{"formula": "Fe6GaIn", "sg": "P4/mmm, no. 123", "xc": "PET-OMat-S (machine-learned potential)", "elastic stiffness coefficient c44 [GPa]": 100.1, "Poisson's ratio (Hill)": 0.311}
{"formula": "C6Si2Ta3Ti", "sg": "P3m1, no. 156", "xc": "MACE-MPA-0 (machine-learned potential)", "elastic stiffness coefficient c44 [GPa]": 43.05, "Poisson's ratio (Hill)": 0.352, "longitudinal wave speed cL in a polycrystal [km s⁻¹]": 5.453, "isotropic aggregate VS [km s⁻¹]": 2.608, "ΘD (elastic) [K]": 374.3}
{"formula": "BiBrSe", "sg": "P6_3mc, no. 186", "xc": "PET-OMAD-S+D3(BJ) (machine-learned potential)", "elastic stiffness coefficient c44 [GPa]": 15.84, "Poisson's ratio (Hill)": 0.290}
{"formula": "PtSiZr", "sg": "P6_3mc, no. 186", "xc": "PET-OMat-S (machine-learned potential)", "elastic stiffness coefficient c44 [GPa]": 84.12, "Poisson's ratio (Hill)": 0.311, "longitudinal wave speed cL in a polycrystal [km s⁻¹]": 4.996, "isotropic aggregate VS [km s⁻¹]": 2.615, "ΘD (elastic) [K]": 336.7}
{"formula": "F6KMnV", "sg": "P312, no. 149", "xc": "CHGNet 0.3.0 (machine-learned potential)", "elastic stiffness coefficient c44 [GPa]": 5.77, "Poisson's ratio (Hill)": 0.347, "longitudinal wave speed cL in a polycrystal [km s⁻¹]": 3.234, "isotropic aggregate VS [km s⁻¹]": 1.564, "ΘD (elastic) [K]": 203.8}
{"formula": "AgAl4CuMo10", "sg": "I-42m, no. 121", "xc": "SevenNet-0 (machine-learned potential)", "elastic stiffness coefficient c44 [GPa]": 47.28, "Poisson's ratio (Hill)": 0.338, "longitudinal wave speed cL in a polycrystal [km s⁻¹]": 5.900, "isotropic aggregate VS [km s⁻¹]": 2.916, "ΘD (elastic) [K]": 391.2}
{"formula": "GeLaNPd", "sg": "P4/nmm, no. 129", "xc": "PET-OMat-S (machine-learned potential)", "elastic stiffness coefficient c44 [GPa]": 63.52, "Poisson's ratio (Hill)": 0.337}
{"formula": "C2CrN2Nb3", "sg": "P3m1, no. 156", "xc": "MACE-MPA-0 (machine-learned potential)", "elastic stiffness coefficient c44 [GPa]": 71.96, "Poisson's ratio (Hill)": 0.341, "longitudinal wave speed cL in a polycrystal [km s⁻¹]": 7.604, "isotropic aggregate VS [km s⁻¹]": 3.737, "ΘD (elastic) [K]": 568.0}
{"formula": "O2Pu2Te", "sg": "P-3m1, no. 164", "xc": "MACE-MPA-0 (machine-learned potential)", "elastic stiffness coefficient c44 [GPa]": 57.57, "Poisson's ratio (Hill)": 0.291, "longitudinal wave speed cL in a polycrystal [km s⁻¹]": 3.725, "isotropic aggregate VS [km s⁻¹]": 2.022, "ΘD (elastic) [K]": 247.5}
{"formula": "ZrAlFe3Co", "sg": "R3m", "xc": "PET-OMat-S (machine-learned potential)", "remark": "not the ground state", "elastic stiffness coefficient c44 [GPa]": 67.85, "highest Γ-point phonon frequency of the simulation cell [1/cm]": 349.4, "Poisson's ratio (Hill)": 0.225, "longitudinal wave speed cL in a polycrystal [km s⁻¹]": 5.331, "isotropic aggregate VS [km s⁻¹]": 3.177, "ΘD (elastic) [K]": 443.0}
{"formula": "O2Rb5RhTe", "sg": "P4/mmm, no. 123", "xc": "BEEF-vdW", "elastic stiffness coefficient c44 [GPa]": 7.48, "maximum site-projected spin moment [μ_B]": 1.332, "Poisson's ratio (Hill)": 0.281, "longitudinal wave speed cL in a polycrystal [km s⁻¹]": 2.916, "isotropic aggregate VS [km s⁻¹]": 1.609, "ΘD (elastic) [K]": 161.3}
{"formula": "HgZn3Se2Te2", "sg": "R3m", "xc": "MACE-MPA-0 (machine-learned potential)", "elastic stiffness coefficient c44 [GPa]": 15.92, "Poisson's ratio (Hill)": 0.319, "longitudinal wave speed cL in a polycrystal [km s⁻¹]": 3.406, "isotropic aggregate VS [km s⁻¹]": 1.755, "ΘD (elastic) [K]": 191.8}
{"formula": "BaMgP2Zn5", "sg": "P4/mmm, no. 123", "xc": "MACE-MPA-0 (machine-learned potential)", "elastic stiffness coefficient c44 [GPa]": 15.51, "Poisson's ratio (Hill)": 0.317, "longitudinal wave speed cL in a polycrystal [km s⁻¹]": 3.934, "isotropic aggregate VS [km s⁻¹]": 2.038, "ΘD (elastic) [K]": 253.2}
{"formula": "Fe3Ir4V", "sg": "I4/mmm, no. 139", "xc": "PET-OMat-S (machine-learned potential)", "remark": "not the ground state; doubtful: it relaxed to a cell whose proportions differ from the given one's by over 8%", "elastic stiffness coefficient c44 [GPa]": 164.5, "Poisson's ratio (Hill)": 0.173, "longitudinal wave speed cL in a polycrystal [km s⁻¹]": 4.617, "isotropic aggregate VS [km s⁻¹]": 2.903, "ΘD (elastic) [K]": 402.4}
{"formula": "GaIrLiNb", "sg": "F-43m, no. 216", "xc": "r2SCAN meta-GGA", "elastic stiffness coefficient c44 [GPa]": 129.1, "Poisson's ratio (Hill)": 0.292, "longitudinal wave speed cL in a polycrystal [km s⁻¹]": 5.386, "isotropic aggregate VS [km s⁻¹]": 2.917, "ΘD (elastic) [K]": 398.5}
{"formula": "PdPtSeTe3", "sg": "P3m1, no. 156", "xc": "PET-OMAD-S (machine-learned potential)", "elastic stiffness coefficient c44 [GPa]": 26.72, "Poisson's ratio (Hill)": 0.323, "longitudinal wave speed cL in a polycrystal [km s⁻¹]": 3.347, "isotropic aggregate VS [km s⁻¹]": 1.712, "ΘD (elastic) [K]": 201.4}
{"formula": "CNTiZr", "sg": "P4mm, no. 99", "xc": "PET-OMat-S (machine-learned potential)", "elastic stiffness coefficient c44 [GPa]": 147.2, "Poisson's ratio (Hill)": 0.221, "longitudinal wave speed cL in a polycrystal [km s⁻¹]": 8.605, "isotropic aggregate VS [km s⁻¹]": 5.153, "ΘD (elastic) [K]": 754.7, "measured": "CNTiZr (alloy, Fm-3m): Poisson's ratio 0.21 (sound velocity)"}
{"formula": "MgS4Sn3", "sg": "R-3m, no. 166", "case": "on the lattice of MgPb3S4", "xc": "r2SCAN meta-GGA", "elastic stiffness coefficient c44 [GPa]": 31.03, "Poisson's ratio (Hill)": 0.284, "longitudinal wave speed cL in a polycrystal [km s⁻¹]": 4.367, "isotropic aggregate VS [km s⁻¹]": 2.399, "ΘD (elastic) [K]": 274.7}
{"formula": "InO3Sn", "sg": "P-31m, no. 162", "xc": "SevenNet-l3i5 (machine-learned potential)", "elastic stiffness coefficient c44 [GPa]": 9.68, "Poisson's ratio (Hill)": 0.356, "longitudinal wave speed cL in a polycrystal [km s⁻¹]": 4.336, "isotropic aggregate VS [km s⁻¹]": 2.050, "ΘD (elastic) [K]": 262.9}
{"formula": "Pb3Po4Sr", "sg": "Pm-3m, no. 221", "xc": "DFT (PBEsol)", "elastic stiffness coefficient c44 [GPa]": 11.53, "Poisson's ratio (Hill)": 0.261, "longitudinal wave speed cL in a polycrystal [km s⁻¹]": 2.801, "isotropic aggregate VS [km s⁻¹]": 1.593, "ΘD (elastic) [K]": 159.2}
{"formula": "Al2CoFeIr2Ta2", "sg": "P-4m2, no. 115", "xc": "MACE-MPA-0 (machine-learned potential)", "remark": "doubtful: it relaxed to a cell whose proportions differ from the given one's by over 8%", "elastic stiffness coefficient c44 [GPa]": 120.2, "Poisson's ratio (Hill)": 0.392, "longitudinal wave speed cL in a polycrystal [km s⁻¹]": 4.639, "isotropic aggregate VS [km s⁻¹]": 1.955, "ΘD (elastic) [K]": 272.1}
{"formula": "Ba2O6SnZr", "sg": "P4/mmm, no. 123", "xc": "PET-MAD-S 1.6+D3(BJ) (machine-learned potential)", "elastic stiffness coefficient c44 [GPa]": 95.45, "Poisson's ratio (Hill)": 0.229, "longitudinal wave speed cL in a polycrystal [km s⁻¹]": 6.627, "isotropic aggregate VS [km s⁻¹]": 3.931, "ΘD (elastic) [K]": 533.1}
{"formula": "AlTaW6", "sg": "P4/mmm, no. 123", "xc": "EAM (force field)", "elastic stiffness coefficient c44 [GPa]": 119.2, "Poisson's ratio (Hill)": 0.294, "longitudinal wave speed cL in a polycrystal [km s⁻¹]": 4.805, "isotropic aggregate VS [km s⁻¹]": 2.593, "ΘD (elastic) [K]": 338.7}
{"formula": "CSe2", "sg": "R-3m, no. 166", "xc": "HSE06+D3", "elastic stiffness coefficient c44 [GPa]": 0.47}